Calculated properties

bcc Fe (space group Im-3m) | GGA-PBE | N(E) within ~0.2 eV of E<sub>F</sub> 0.966 states/eV per atom | average band velocity magnitude at E<sub>F</sub> 3.995 10⁵ m/s | electron spin polarization in an energy window around E<sub>F</sub> 46.24 % | Hill-averaged shear modulus G<sub>H</sub> 83.94 GPa | aggregate Young's modulus Y (VRH) 220.5 GPa | elastic tensor component C<sub>11</sub> 286.2 GPa [measured: shear modulus = 84 GPa (α, bcc), Young's modulus = 205 GPa (polycrystal, mean of compiled measurements), C11 = 237 GPa (bcc, 250 K)]
FeCoNi (space group P3m1) | PBE+D2 | N(E) within ~0.2 eV of E<sub>F</sub> 1.188 states/eV per atom | average band velocity magnitude at E<sub>F</sub> 2.526 10⁵ m/s | electron spin polarization in an energy window around E<sub>F</sub> -67.52 % | largest single-site spin moment (m<sub>max</sub>) 2.426 μ_B
tetragonal WSi<sub>2</sub>, uniaxial strain ε = -1.2% along [110] | PET-OMAD-S (machine-learned potential) (remark: without LO-TO splitting) | highest-frequency Γ mode without LO–TO splitting 424 cm^-1 [measured: WSi2 (I4/mmm): highest zone-centre phonon = 450 cm⁻¹ (film, Raman scattering)]
AlBN<sub>2</sub> (space group P3m1), (0001) plane strained biaxially by -3% | r²SCAN | unit-cell edge length a 2.756 Å | cell parameter along the c axis 18.82 Å | density ρ 3.532 g/cm^3 | average nearest-neighbor distance 1.650 Å | distance from nitrogen to the closest atom in its first coordination shell 1.518 Å | maximum distance from N to its first-shell neighbors 1.885 Å
Ga8Se7S (space group P3m1), -3.6% biaxial strain in the (0001) plane | PBE+D3 | calculated bandgap energy 1.5 eV
ZrO2 (space group Pca21) | SevenNet-0+D3(BJ) (machine-learned potential) | E − E<sub>fluorite</sub> -34.94 meV per atom
mohite (Cu<sub>2</sub>SnS<sub>3</sub>) | HSE03 | calculated bandgap energy 0.4 eV
PtSn<sub>4</sub> (space group Ccce), (001) plane strained biaxially by -2% | revPBE | mean atomic volume 25 Å³/atom [measured: unstrained PtSn4 (Ccce): volume = 23.39 Å³/atom (diffraction)]